Computed values

According to HSE06@PBE, ordered Al0.5Ga0.5P0.5As0.5 (space group No. 26) (at 1 GPa) has a calculated band gap Eg of 1.81 eV.

According to PBE+D3, Ag3Cu3Sn2 (space group No. 6) (+2% biaxial strain in the (001) plane) has a mean density of states in a window of roughly ±0.2 eV centred on EF of 0.269 states/eV per atom.

At the PET-MAD-S 1.6+D3(BJ) (machine-learned potential) level, InS (space group P-6m2) (-1.5% biaxial strain in the (0001) plane) (remark: without LO-TO splitting) shows a maximum zone-center phonon frequency (no LO-TO splitting) of 314 1/cm. When unstrained InS (Pnnm) is measured, the highest zone-centre phonon is 317.6 cm⁻¹ (single crystal, 300 K, Raman scattering).

At the BLYP level, IrCu (space group No. 187) shows a calculated band gap Eg of 0.00 eV.

According to SevenNet-0 (machine-learned potential), bct elemental silicon (space group No. 139) (remark: without LO-TO splitting) has a maximum zone-center phonon frequency (no LO-TO splitting) of 453 1/cm. Experimentally, Si (diamond, Fd-3m) has a highest zone-centre phonon of 520.2 cm⁻¹ (single crystal, 298 K, Raman scattering).

At the DFT (LDA) level, V4Co7Ge6 (space group No. 229) shows a lowest zone-centre optic mode frequency (negative when imaginary) of 20.19 1/cm.

According to DFT-PBE, ordered Mo0.5W0.5N (space group No. 164) (-2.4% uniaxial strain along [0001]) has a volume per atom of 10.1 Å^3/atom.

At the rVV10 level, ordered W0.5Mo0.5Te2 (space group No. 51) (+1% uniaxial strain along [001]) shows an a-axis lattice constant of 14.20 angstrom, a lattice parameter b of 3.591 angstrom, a lattice parameter c of 6.297 angstrom, a theoretical density of 8.170 g/cm^3, a mean nearest-neighbour distance of 2.767 angstrom and a minimum first-shell distance around Mo of 2.765 angstrom.

According to DFT (LDA), GaBiTe4 (space group No. 10) has a mean density of states in a window of roughly ±0.4 eV centred on EF of 0.464 states/eV per atom.

According to DFT-PBEsol, Ni3Fe (space group No. 166) has a volume per atom of 10.6 Å^3/atom. As measured, Ni3Fe (Pm-3m) has a volume of 11.14 Å³/atom (diffraction).

At the DFT-PBE level, Pt4AlTlP3I3 (space group No. 156) (-3% uniaxial strain along [0001]) shows a mean density of states in a window of roughly ±0.4 eV centred on EF of 0.410 states/eV per atom.

At the PBEsol+U level, Mn2AlO4 (space group Imma) shows a magnetic moment per atom of 0.00 Bohr magnetons per atom.

According to rev-vdW-DF2, VPtTe4 (space group No. 10) (at 8 GPa) has a magnetic moment per atom of 0.26 Bohr magnetons per atom.

According to DFT-PBEsol, ordered Cd0.5Mg0.5Ga2O4 (space group No. 216) (+2% biaxial strain in the (001) plane) has a theoretical density of 5.784 g/cm^3, a mean nearest-neighbour distance of 1.998 angstrom, a minimum first-shell distance around O of 1.977 angstrom, a longest O bond length in the first coordination shell of 2.115 angstrom and an out-of-plane strain ε⊥ for the (001) orientation of -2.676 %.

According to DFT-HSE06, ordered YSc2.5Al0.5N4 (space group No. 21) has a calculated minimum direct band gap of 1.203 eV.

According to DFT-PBEsol, Ba2YInSe5 (space group No. 36) (-0.5% biaxial strain in the (001) plane) has an electron effective mass of 0.20 m0.

According to DFT-PBEsol, ordered Cd0.6Hg0.2Zn0.2S (space group No. 8) has a transverse acoustic velocity vT in polycrystalline form of 1.912 km/s and a Debye temperature ΘD from the average sound velocity of 223.3 K.

According to PET-MAD-S 1.6 (machine-learned potential), ordered Hf0.25Zr0.5Ti0.25O2 (space group No. 65) (-1% biaxial strain in the (001) plane) has an elastic strain energy of 2.757 meV atom⁻¹ and a mean biaxial stress (tension positive) of -3.684 GPa.

At the DFT-r2SCAN level, CaCu5-type LaCu5 (space group No. 191) shows a mean nearest-neighbour distance of 2.597 angstrom, an a-axis lattice constant of 5.144 angstrom, a lattice parameter c of 4.078 angstrom and an average distance from the Cu site to the atoms in its nearest-neighbour shell of 2.539 angstrom. As measured, LaCu5 (P6/mmm) has a = 5.18, c = 4.13 Å (D2d).

According to PET-OMat-S (machine-learned potential), ordered Sn0.75Si0.25C (space group No. 215) (-0.5% biaxial strain in the (001) plane) has an elastic strain energy of 0.579 meV atom⁻¹ and a mean biaxial stress (tension positive) of -1.277 GPa.

At the DFT-HSE06 level, zinc-blende GaSb (space group F-43m) shows a calculated band gap Eg of 0.26 eV. When GaSb (F-43m) is measured, the band gap is 0.72 eV (zinc blende, 300 K, optical absorption).

At the PET-OMat-S (machine-learned potential) level, SrAg4PSb (space group R3m) (-1% biaxial strain in the (0001) plane) shows an elastic strain energy of 1.898 meV atom⁻¹ and a mean biaxial stress (tension positive) of -1.388 GPa.

According to DFT-PBEsol, W2Ta3 (space group No. 69) (remark: without LO-TO splitting) has a maximum zone-center phonon frequency (no LO-TO splitting) of 194 1/cm.

According to MACE-MPA-0 (machine-learned potential), InB5N6 (space group P3m1) has a lowest zone-centre optic mode frequency (negative when imaginary) of 81.28 1/cm.